DFT results

Within GGA-PBEsol, monoclinic ordered In$_{0.25}$Al$_{0.75}$N [Cm, monoclinic] (uniaxial [010] strain of -1.5%) (remark: doubtful) is found to have a hole mass (harmonic mean over directions) of 0.735 m_e.
monoclinic Mg$_{5}$ZnSe$_{6}$ [C2/m, monoclinic] was studied in LDA (remark: doubtful), where its hole mass (harmonic mean over directions) equals 0.554 m_e.
orthorhombic NaYOS [Pmm2, orthorhombic] was studied in GGA-PBEsol (remark: doubtful), where its hole mass (harmonic mean over directions) equals 1.065 m_e.
Within GGA-PBE, tetragonal KLaHfZrO$_{6}$ [I$\bar{4}$, tetragonal] is found to have a hole mass (harmonic mean over directions) of 1.342 m_e.
orthorhombic BiOBr [Pnma, orthorhombic] was studied in r2SCAN+D4, where its hole mass (harmonic mean over directions) equals 1.056 m_e.
tetragonal LiAlH$_{4}$ [I4$_{1}$/a, tetragonal] (uniaxial [001] strain of +1%) was studied in GGA-PBEsol (remark: doubtful), where its hole mass (harmonic mean over directions) equals 7.269 m_e.
Within vdW-DF2, monoclinic ordered Si$_{0.75}$Ge$_{0.25}$O$_{2}$ [C2/m, monoclinic] is found to have a hole mass (harmonic mean over directions) of 1.388 m_e.
Measurements on unstrained SnSe (Pnma) find a hole mass of 0.35 m_e (photoemission). alpha-SnSe [Pnma] (+2.25% shear strain between [001] and [100]) was studied in rev-vdW-DF2, where its hole mass (harmonic mean over directions) equals 0.267 m_e, its energy relative to the unstrained cell equals 0.657 meV/atom and its shear stress equals 0.343 GPa.
Within LDA, cubic AgTaO$_{3}$ (+4.5% biaxial strain in (001), no Poisson relaxation) is found to have a hole mass (harmonic mean over directions) of 1.605 m_e.
hexagonal GeS$_{2}$ [P6$_{2}$22, hexagonal] was studied in r2SCAN+rVV10, where its hole mass (harmonic mean over directions) equals 1.246 m_e.
Within LAK, tetragonal Sr$_{2}$ScTaO$_{6}$ [P4/mmm, tetragonal] (remark: doubtful) is found to have a hole mass (harmonic mean over directions) of 1.493 m_e.
trigonal PbZnSSe [P3m1, trigonal] was studied in GLLB-SC, where its hole mass (harmonic mean over directions) equals 0.839 m_e.